SiO2 [P1] by PET-MAD-S 1.6 (machine-learned potential) → volume per atom 17 Å^3/atom [measured: volume 14.74 Å³/atom (diffraction)]
Cs4I3Br [Im-3m], at 6 GPa by DFT-PBE → volume per atom 37 Å^3/atom